{"formula": "rhombohedral LuAgSeTe", "sg": "#160", "xc": "RPBE", "theoretical Eg [eV]": 1.12}
{"formula": "trigonal Co-Pt-Cu compound CoPtCu", "sg": "#156", "case": "biaxially strained by -1.6% in the (0001) plane", "xc": "PBEsol", "average volume per atom [Å³/atom]": 12.4}
{"formula": "hexagonal manganese ruthenium arsenide (MnRuAs)", "sg": "#189", "case": "biaxially strained by +1.5% in the (0001) plane", "xc": "PBEsol", "strain along the (0001) plane normal [%]": -1.759}
{"formula": "aluminium nitride", "case": "+2.4% axial strain along [0001] at fixed cross-section", "xc": "PBEsol", "nearest-neighbor distance averaged over all atoms [Å]": 1.903, "shortest Al nearest-neighbour distance [Å]": 1.903, "d_max from Al to its first coordination shell [Å]": 1.928}
{"formula": "hexagonal tantalum niobium nitride (TaNb4N5)", "sg": "#187", "case": "biaxially strained by +1.2% in the (11-20) plane", "xc": "MACE-MPA-0 (machine-learned potential)", "average volume per atom [Å³/atom]": 11.1}
{"formula": "In2PSb", "sg": "R3m", "case": "+1.6% biaxial strain in the (11-20) plane, other dimensions held", "xc": "PBEsol", "nearest-neighbor distance averaged over all atoms [Å]": 2.645, "shortest P nearest-neighbour distance [Å]": 2.573, "d_max from P to its first coordination shell [Å]": 2.673}
{"formula": "orthorhombic titanium niobium nitride (Ti2NbN3)", "sg": "#71", "case": "biaxially strained by +2% in the (100) plane, cell otherwise fixed", "xc": "PBE", "density of states N(E) averaged over approximately EF ± 0.2 eV [states/eV per atom]": 0.459, "energy relative to the unstrained structure [meV per atom]": 16.05, "avg. in-plane stress (+ = tension) [GPa]": 12.49}
{"formula": "Zn4S3Se", "sg": "P3m1", "case": "+1.5% biaxial strain in the (11-20) plane, other dimensions held", "xc": "PBEsol", "remark": "without LO-TO splitting", "highest phonon wavenumber at q = 0 (without LO–TO splitting) [cm-1]": 320}
{"formula": "NiFe", "sg": "P-6m2", "expt.": "NiFe (P4/mmm): volume 11.49 Å³/atom (diffraction)", "xc": "rev-vdW-DF2", "average volume per atom [Å³/atom]": 11.0}
{"formula": "Ge3SSeTe", "sg": "P3m1", "xc": "r²SCAN", "incompressibility [GPa]": 34}
{"formula": "orthorhombic tin zinc oxide (SnZnO2)", "sg": "#39", "xc": "rev-vdW-DF2", "electron band mass [m_e]": 0.64}
{"formula": "tetragonal beryllium zinc sulfide (BeZn4S5)", "sg": "#119", "xc": "PET-OMAD-S (machine-learned potential)", "lowest optical-branch frequency at the BZ center (negative for an imaginary mode) [cm-1]": 71.90}
{"formula": "CdCu3S2Se2", "sg": "P3m1", "case": "at 8 GPa", "xc": "MACE-MPA-0 (machine-learned potential)", "elastic stiffness c44 [GPa]": 8.67}
{"formula": "triclinic barium digermanate", "sg": "#2", "xc": "SevenNet-0 (machine-learned potential)", "average volume per atom [Å³/atom]": 13.2}
{"formula": "orthorhombic VPF", "sg": "#65", "case": "at the lattice parameters of NbPF", "xc": "PBE", "total magnetic moment per atom [Bohr magnetons per atom]": 0.48}
{"formula": "antimony(III) sulfide", "case": "atomically thin sheet", "xc": "PBE", "VBM depth below vacuum [eV]": 5.48}
{"formula": "alpha′-Ag3In", "case": "uniaxially strained by +1% along [001]", "xc": "MACE-MPA-0 (machine-learned potential)", "remark": "without LO-TO splitting", "highest phonon wavenumber at q = 0 (without LO–TO splitting) [cm-1]": 132}
{"formula": "trigonal TiW3C2N2", "sg": "#156", "xc": "PET-OMAD-S (machine-learned potential)", "heat of formation [eV per atom]": -0.60}
{"formula": "orthorhombic indium gallium antimonide (In2GaSb3)", "sg": "#44", "xc": "PBEsol", "θD from the mean sound velocity [K]": 210.4}
{"formula": "monoclinic Ca2Mg4SbBi3", "sg": "#8", "xc": "PBE", "average nearest-neighbor distance at the 4-coordinate Sb site [Å]": 2.908}
{"formula": "hexagonal tungsten molybdenum nitride (WMo2N3)", "sg": "#187", "case": "uniaxially strained by -3% along [0001]", "xc": "PBEsol", "average transverse strain [%]": 0.914}
{"formula": "HgZnSeTe", "sg": "R3m", "xc": "PBE", "remark": "doubtful", "GH [GPa]": 13.70, "isotropic Young's modulus in the Voigt–Reuss–Hill (VRH) scheme [GPa]": 36.98, "elastic stiffness c11 [GPa]": 57.93, "elastic stiffness c12 [GPa]": 32.17, "elastic stiffness c13 [GPa]": 28.68, "elastic stiffness c33 [GPa]": 76.09}
{"formula": "tetragonal potassium scandium tetrafluoride", "sg": "#119", "xc": "PBE", "lowest optical-branch frequency at the BZ center (negative for an imaginary mode) [cm-1]": -126.7, "average electronic part of the relative permittivity": 2.050}
{"formula": "α-CsCl", "sg": "Pm-3m", "case": "+0.75% biaxial strain in the (110) plane", "expt.": "unstrained CsCl (Pm-3m): band gap 8.3 eV", "xc": "GW (G0W0@PBE)", "theoretical smallest valence-to-conduction band gap at the same k-point [eV]": 7.436}
{"formula": "orthorhombic AuPAsI", "sg": "#25", "xc": "PBEsol", "heat of formation [eV per atom]": 0.26}
{"formula": "Cs2Te3", "sg": "Cmc21", "xc": "PBEsol", "average volume per atom [Å³/atom]": 42.3}
{"formula": "trigonal Cd3S2Se", "sg": "#164", "xc": "PBEsol", "incompressibility [GPa]": 80}
{"formula": "rhombohedral magnesium zinc oxide (MgZnO2)", "sg": "#166", "xc": "PET-MAD-S 1.6+D3(BJ) (machine-learned potential)", "energy difference ΔE relative to Cmmm (form 1) [meV per atom]": -68.57}
{"formula": "tetragonal zinc iron cobalt oxide (ZnFeCoO4)", "sg": "#91", "xc": "PBE+U", "heat of formation [eV per atom]": -1.62}
{"formula": "cubic cadmium(II) selenide", "sg": "#216", "case": "at the lattice parameters of CdS", "expt.": "unstrained CdSe (sphalerite, F-43m): band gap 1.7 eV (300 K, direct)", "xc": "HSE06@PBE", "theoretical Eg [eV]": 1.70}
{"formula": "monoclinic aluminum selenide (Al6Se7)", "sg": "#11", "xc": "PBE", "remark": "doubtful: it includes the strain energy of another functional's geometry", "heat of formation [eV per atom]": -0.64}
{"formula": "tetragonal scandium gallium aluminum nitride (ScGa2AlN4)", "sg": "#111", "case": "at 8 GPa", "xc": "PBEsol", "lowest optical-branch frequency at the BZ center (negative for an imaginary mode) [cm-1]": 181.2, "average electronic part of the relative permittivity": 5.906}